Simulation summary

Calculations on Cs1 F6 Sb1 (R-3) with HSE06 hybrid DFT yield a calculated minimum direct energy gap of 8.00 eV.

Calculations on Ba1 Pd1 (Cmcm) with r²SCAN+rVV10 yield a formation energy from the elements of -0.56 eV atom⁻¹.

With r2SCAN meta-GGA, we obtain for Li2 O6 Te1 Ti1 (R3) an average volume per atom of 9.8 A^3/atom.

Calculations on MnV2O7 (R-3m) with r²SCAN+U yield a theoretical density of 2.63 g/cm³.

With r²SCAN+U, we obtain for B1 Ba3 O6 V1 (P-1) a theoretical density of 5.20 g/cm³ and a signed distance to the hull of all other phases (positive above) of 33 meV/atom.

Calculations on Ba2 Cu2 Eu2 O11 Ti2 (P4/mmm) with r2SCAN meta-GGA yield a theoretical density of 6.83 g/cm³, a signed distance to the hull of all other phases (positive above) of 16 meV/atom, an E_coh of 5.76 eV atom⁻¹ and a total density of states (TDOS) at E_F of 0.39 per eV per atom.

Calculations on As3 Ba2 F1 Mn3 (P4/nmm) with r²SCAN+rVV10 yield a theoretical density of 5.66 g/cm³, a signed distance to the hull of all other phases (positive above) of -15 meV/atom and an E_coh of 4.32 eV atom⁻¹.

With HSE06 hybrid DFT, we obtain for Ba1 Li2 O4 Si1 (I-42m) a calculated minimum direct energy gap of 6.47 eV.

Calculations on Pb1 Se2 Ta1 (P-6m2) with r2SCAN meta-GGA yield a net spin moment of 0.00 μB/atom.

Calculations on Ag1 Cl6 Li1 Rb2 (I4/mmm) with HSEsol yield a net spin moment of 0.00 μB/atom.

Calculations on Cr2 O8 Sr1 Tl2 (R-3m) with r2SCAN meta-GGA yield a net spin moment of 0.00 μB/atom.

Calculations on RbBi3O4Br2 (Amm2) with r²SCANh yield a net spin moment of 0.00 μB/atom.

With a learned potential (on structures that it relaxed and DFT didn't), we obtain for cubic Na2S (ion: Na, by: vacancy, directions: 1) a Na vacancy migration barrier from a machine-learned potential of 0.31 eV.

Calculations on BaPb2Cl6 (P-31m) with HSEsol yield an average volume per atom of 34.0 A^3/atom.

Calculations on Ag7 Cl9 Fe2 O2 (I4/mmm) with r2SCAN meta-GGA yield a largest local moment of 3.71 μ_B, a saturation magnetisation μ_0M_s of 0.00 T, a magnitude of the spin polarization at the Fermi level of 0.0 % and a ferromagnetic stabilization energy relative to the lowest competing magnetic order of -161.8 meV per magnetic atom.

Calculations on ThAuSi (P-6m2) with r2SCAN meta-GGA yield a net spin moment of 0.00 μB/atom.

Calculations on Cu4 Fe3 La1 O12 (Im-3) with r²SCAN+U yield an average volume per atom of 9.8 A^3/atom.

Calculations on B1 Cr3 Nb3 P2 (P-62m) with r2SCAN meta-GGA yield a formation energy from the elements of -0.64 eV atom⁻¹.

With r2SCAN meta-GGA, we obtain for Cu1 Mn2 O4 (C2/c) a formation energy from the elements of -1.72 eV atom⁻¹.

With HSE06 hybrid DFT, we obtain for K2P4S11 (C2) a calculated bandgap energy of 3.37 eV.

Experiment gives ZnV2O6 (C2) a volume of 11.07 Å³/atom (diffraction). With the learned potential PET-OMATPES, at its own relaxed structure and not DFT's, we obtain for ZnV2O6 (I4/mmm) a MLIP-relaxed volume of 27.29 A^3/atom, a ML-potential energy of formation for structures optimised with the same potential of -2.229 eV atom⁻¹ and a machine-learned force field energy above the hull of competing phases at MLFF-optimised geometries of 43 meV/atom.

Calculations on H4 Na2 Pt1 (I4/mmm) with DFT (PBE) yield a shear modulus of 12.4 GPa and an E-modulus of 32 GPa.

With r2SCAN meta-GGA, we obtain for Ga6 Ir6 Y5 (Im-3m) (no spin) a formation energy from the elements of -0.73 eV atom⁻¹.

Calculations on Ba1 F5 K1 Mg1 (P4/nmm) with HSE06 hybrid DFT yield a calculated bandgap energy of 8.32 eV.